crystal  symmetry  case  method  remark  highest Γ-point phonon frequency [1/cm]  experimental value
Ga₇P₃As₃Sb  R3m  uniaxial strain ε = -1.2% along [0001]  DFT (r2SCAN)  without LO-TO splitting  382  -
HfTi₂GeO₈  Imm2  -  DFT-PBEsol  without LO-TO splitting  805  -
AlB₄N₃P₂  R3m  -3% isotropic strain within the (0001) plane  DFT (r2SCAN)  without LO-TO splitting  1106  -
Ba3SrMg2S6  Cm  -  PET-OMat-S (machine-learned potential)  without LO-TO splitting  302  -
ZnTe  -  -1.5% isotropic strain within the (001) plane  DFT-PBEsol  without LO-TO splitting  186  unstrained ZnTe (zinc blende, F-43m): highest zone-centre phonon 177 cm⁻¹ (single crystal, 300 K, off-resonance Raman)
CdMg₂S₂Se  R3m  -  DFT (r2SCAN)  without LO-TO splitting  343  -
MgCaTe₂  P4/mmm  -  PET-OMAD-S+D3(BJ) (machine-learned potential)  without LO-TO splitting  224  -
Al2Se5  I4/m  +0.5% biaxial strain in the (001) plane  r²SCAN+D3(BJ)-ATM  without LO-TO splitting  419  -
TaRuVN3  P3  -  PET-OMat-S (machine-learned potential)  without LO-TO splitting  656  -
TiCu2Al  Fm-3m  +3% uniaxial strain along [110]  DFT (r2SCAN)  without LO-TO splitting  310  -
MgPtPdSn  F4̄3m  -  DFT-PBEsol  without LO-TO splitting  254  -
CdAlSbSe  R3m  -3% isotropic strain within the (0001) plane  MACE-MPA-0+D3(BJ) (machine-learned potential)  without LO-TO splitting  343  -
NiF₃  Pm3̄m  with the lattice vectors of TiF₃  DFT-PBEsol  without LO-TO splitting  336  -
W₂AuPd₃  Pmm2  uniaxial strain ε = +0.8% along [001]  DFT-PBEsol  without LO-TO splitting  216  -
NaLiV2S4  P-3m1  -  DFT (r2SCAN)  without LO-TO splitting  451  -
Bi3InSe6  R3m  -  r²SCAN+D3(BJ)  without LO-TO splitting  192  -